With CHGNet 0.3.0 (machine-learned potential), we obtain for dhcp Cu a volume of 11.8 Å³ per atom. Experiment gives Cu (Fm-3m) a volume of 11.81 Å³/atom (diffraction). Calculations on tetragonal YIrAl<sub>4</sub>Si<sub>2</sub> [P4/mmm, tetragonal] with PET-OMAD-S (machine-learned potential) yield a lowest optical phonon at the zone centre (negative if imaginary) of 59.81 cm⁻¹.